Calculations on ordered GaTe0.25Se0.75 in P3m1, #156 (+2.4% uniaxial strain along [11-20]) with PBE+D3(BJ) yield an average transverse strain of -0.552 %. With PBEsol, we obtain for L12 Ni3Fe in Pm-3m, #221 a lattice constant a of 3.488 angstrom, a mass density of 9.077 g/cm³ and an avg. NN distance r_NN of 2.466 angstrom. In the lab, it shows a = 3.54 Å (L1_2). With PBEsol, we obtain for TiSn3S8 (titanium tin sulfide) in R-3m, #166 (+3% uniaxial strain along [11-20]) a lattice constant a of 7.318 angstrom, a length of lattice vector c of 17.13 angstrom, a mass density of 4.063 g/cm³, an avg. NN distance r_NN of 2.491 angstrom, a shortest Ti nearest-neighbour distance of 2.433 angstrom and a longest Ti bond length in the first coordination shell of 2.456 angstrom. With r²SCAN, we obtain for SnWO5 (tin tungsten oxide) in I4mm, #107 a mass density of 4.907 g/cm³, an avg. NN distance r_NN of 1.852 angstrom, a lattice constant a of 5.281 angstrom, a length of lattice vector c of 9.281 angstrom and an average of the 5 shortest interatomic distances from the Sn site of 1.983 angstrom. Calculations on TiN (titanium nitride) (at 9 GPa) with LDA yield a density of states at the Fermi energy of 0.381 states/eV per atom and a mean magnitude of the group velocity on the Fermi surface of 7.719 10⁵ m/s. With PET-OMat-S (machine-learned potential), we obtain for TaSi7C8 in P3m1 an isotropic shear modulus μ (Hill approximation) of 128.4 GPa, a modulus of elasticity (Hill average) of 318.5 GPa, an elastic modulus C11 of 429.6 GPa, an elastic modulus C12 of 91.80 GPa, an elastic modulus C13 of 81.88 GPa and an elastic modulus C33 of 470.4 GPa. With HSE06@PBE, we obtain for BaSnZr2O6 (barium tin zirconium oxide) in Pmm2, #25 (-1.2% biaxial strain in the (010) plane) a computed band gap of 4.13 eV. Calculations on intermetallic Pd3Ni5 in P2/m, #10 (+2.25% shear strain between [100] and [010]) with PBEsol yield an avg. NN distance r_NN of 2.506 angstrom, a shortest Ni nearest-neighbour distance of 2.480 angstrom and a longest Ni bond length in the first coordination shell of 2.724 angstrom. With PBE, we obtain for Sr2IrNiO6 (strontium iridium nickel oxide) in I4/m, #87 (at 12 GPa) a lattice constant a of 5.407 angstrom, a length of lattice vector c of 7.882 angstrom, a mass density of 7.527 g/cm³, an avg. NN distance r_NN of 2.052 angstrom, a shortest Ni nearest-neighbour distance of 1.958 angstrom and a longest Ni bond length in the first coordination shell of 1.995 angstrom. Calculations on W3Mo5N8 in Cm (+0.5% uniaxial strain along [001]) with PBE yield a mean atomic volume of 10.2 Å^3/atom. With PW91, we obtain for intermetallic Ag3Cu3Sn2 in Pm, #6 (+4.5% shear strain between [010] and [100]) a DOS within ~0.2 eV of E_F of 0.287 states/eV per atom. Calculations on GeSi2O6 in C2, #5 with vdW-DF-C09 yield a mean atomic volume of 12.1 Å^3/atom. Calculations on Cd2InSbO2 in I4/mmm (at 7.5 GPa) with PBEsol yield a DOS within ~0.2 eV of E_F of 0.106 states/eV per atom. With PBE0@PBE, we obtain for CaLaAlO4 (calcium lanthanum aluminum oxide) in I4mm, #107 a computed band gap of 5.67 eV. With PBEsol, we obtain for ordered AlP0.5As0.5 in F-43m, #216 a computed band gap of 1.29 eV. Calculations on In2GaAlS6 (indium gallium aluminum sulfide) in P-6m2, #187 with LDA yield a harmonic average of the effective mass of holes over crystal directions of 0.764 m_e. Calculations on MgZnGe2O6 in R3, #146 with GW (G₀W₀@PBE) yield a computed lowest direct bandgap of 5.535 eV. Calculations on NiPt in P2 with MACE-MPA-0 (machine-learned potential) yield a mean atomic volume of 13.6 Å^3/atom. With PBE, we obtain for HfTi3AlN3 (hafnium titanium aluminum nitride) in P-3m1, #164 (-0.5% uniaxial strain along [0001]) a computed band gap of 0.00 eV. Calculations on WS2 in P63/mmc (+0.75% uniaxial strain along [1-100]) with PBE yield a harmonic average of the effective mass of holes over crystal directions of 0.610 m_e. When WS2 (single layer, P63/mmc) is measured, the hole mass is 0.4 m_e (monolayer, film, 110 K, ARPES). With BLYP, we obtain for a 2D form of BiSbS3 (+1.6% biaxial strain in its plane) an E_vac − E_VBM of 6.01 eV. With PBEsol, we obtain for Co2PtNi in Cmmm a lattice constant a of 5.047 angstrom, a unit-cell parameter b of 7.230 angstrom, a length of lattice vector c of 2.581 angstrom, a mass density of 13.11 g/cm³, an avg. NN distance r_NN of 2.523 angstrom and a shortest Ni nearest-neighbour distance of 2.523 angstrom. With r²SCAN, we obtain for intermetallic Ti3Ag in Pm-3m, #221 (-1% biaxial strain in the (001) plane) a computed band gap of 0.00 eV. Calculations on LuTaO4 (lutetium tantalum oxide) in P-4m2, #115 (at 3 GPa) with GW (G₀W₀@PBE) (remark: doubtful: the step to a band edge, which was taken from another method's bands, may not hold here) yield a computed lowest direct bandgap of 2.485 eV.